Ga4Ti5 in P6_3/mcm, neutral titanium vacancy defect (11-fold site), in the gallium-rich limit, using a cell of 36 atoms by PET-MAD-S 1.6 (machine-learned potential) => defect formation energy 0.79 eV
CuSeS in Pca21 by WC (remark: doubtful: it includes the strain energy of another functional's geometry) => energy of formation -0.09 eV per atom
MoNbSe4 in P-6m2, neutral native niobium interstitial, 24-site supercell by GFN1-xTB (tight binding) (remark: doubtful: it relaxed to a cell whose proportions differ from the given one's by over 8%) => density of states within about 0.4 eV of the Fermi level 0.584 states/eV per atom
Fe6Mn in C2/m by MEAM (force field) => volume 11.8 Å³ per atom
ZnCd5Se6 in R3 by DFT-PBEsol => lattice constant a 7.344 Å, lattice constant c 20.78 Å
Cr3TaCN3 in P3m1, P substituting for C, 1 in 4 by DFT (LDA) => substitution energy 0.56 eV
NiCo2Si6 in P-3m1, neutral cobalt vacancy defect, 36-site supercell by DFT-PBEsol => density of states within about 0.4 eV of the Fermi level 0.228 states/eV per atom
AgCuIn2S4 in I-4, (100) surface, 14.0 Å film by DFT-PBEsol => surface energy 0.81 J/m²
AlGa2NP2(100) in Imm2, film 3.6 angstroms in thickness by DFT-PBEsol => mean distance to the nearest neighbour 2.071 Å, distance between the film's outermost nuclei 4.216 Å, shortest distance between two atoms 1.801 Å
fergusonite NbLaO4(010) in C2/c, film 11.4 angstroms in thickness by HSE06@PBE => calculated smallest direct gap 5.682 eV [measured: NbLaO4 (C2/c): optical gap = 4.35 eV (from a fit that allows for excitons, at an unstated temperature, by diffuse reflectance, on a powder)]
Al2VMn3B4 in Cm by MACE-MPA-0 (machine-learned potential) => shear modulus (Hill average) 141.7 GPa, Young's modulus (Hill average) 351.2 GPa, highest zone-centre vibration of the computed cell 778.9 cm⁻¹, energy of mixing from Mn2AlB2 and V2AlB2 in the Cmmm structure 21.28 meV/atom, Poisson's ratio (Hill average) 0.239, longitudinal speed of sound in a polycrystal 8.618 km/s
SnTiS3Se in P3m1 by PBE0 => calculated widest gap near the Fermi level 1.276 eV, calculated gap between filled and empty levels 1.276 eV
NiRuSi2 in P2_1 by DFT (LDA) (remark: doubtful: it includes the strain energy of another functional's geometry) => energy of formation -0.66 eV per atom
AlScO3(001) in C2/m, film 19.2 angstroms in thickness by DFT-PBEsol => ionization potential 6.12 eV
AlGaInN3 in P3m1, substitutional silicon on the aluminum site, sublattice concentration 1/4 by revPBE+D3(BJ) (remark: doubtful: it includes the strain energy of another functional's geometry) => substitution energy 1.58 eV
BN in P-6m2 by r2SCAN+rVV10 => volume 8.8 Å³ per atom [measured: BN (F-43m): volume = 5.91 Å³/atom (diffraction)]
Si in P-1 by RPBE => calculated widest gap near the Fermi level 0.321 eV, calculated gap between filled and empty levels 0.321 eV [measured: Si (phase not stated): band gap = 1.12 eV (near room temperature)]
NaNCO in R3m by DFT-PBE => calculated band gap 4.71 eV
B11 AgZr in P4/nmm by DFT (LDA) => density of states within about 0.2 eV of the Fermi level 0.564 states/eV per atom, mean Fermi velocity 4.791 10⁵ m/s
WTaS2Te2 in Cm, 2D sheet, 1 monolayer by rev-vdW-DF2 => calculated band gap 0.00 eV
ZrHfBa2O6 in P4/mmm by PW91 => volume 15.0 Å³ per atom
Zr3HfSr2Ba2O12 in P4mm by DFT-PBEsol => density 6.343 g/cm³, mean distance to the nearest neighbour 2.235 Å, lattice constant a 5.873 Å, lattice constant c 8.305 Å, mean distance from Hf to its 6 nearest neighbours 2.065 Å, mean distance from Zr to its 6 nearest neighbours 2.080 Å
AuBr in P4_2/ncm, 2D sheet, 2 layers thick by r2SCAN+D3(BJ) => cleavage energy 0.28 J/m²
Hf2CN in R-3m, Ti substituting for Hf, 25% Ti by DFT (LDA) => density of states within about 0.4 eV of the Fermi level 0.259 states/eV per atom
InAl5As3P3 in P1 by GFN1-xTB (tight binding) => volume 22.1 Å³ per atom
Sn2Ge2SeTe3 in Cm, (010) surface, 6.5 Å film by DFT-PBE => mean distance to the nearest neighbour 2.729 Å, distance between the film's outermost nuclei 4.358 Å, shortest distance between two atoms 2.569 Å
SiO2 in C2, substitutional aluminum on the silicon site (site 3 of 3), sublattice concentration 1/8 by DFT-PBE => net spin moment of the cell 1 μB, largest spin moment on one atom 0.146 μB
hexagonal Li3P in P63/mmc, Sn substituting for P, under +2% of biaxial strain in the (0001) plane, 1 in 18 by DFT-PBEsol => substitution energy 2.18 eV
PbAuNa in Fmmm by DFT-PBEsol => calculated band gap 0.00 eV
IrTe2 in P-3m1, neutral Ir vacancy, 27-atom cell by PBE+D3(BJ) => density of states within about 0.4 eV of the Fermi level 0.593 states/eV per atom
NiCo in P-6m2 by DFT (LDA) => density of states within about 0.2 eV of the Fermi level 1.090 states/eV per atom, mean Fermi velocity 2.975 10⁵ m/s, spin polarisation near the Fermi level -70.71 %, largest spin moment on one atom 1.565 μB [measured: NiCo (alloy, Fm-3m): ordered moment = 1.8 μB (for Co, neutron diffuse scattering)]
AgLi3(110) in Fm-3m, film 4.5 angstroms in thickness by AM05 => calculated band gap 0.00 eV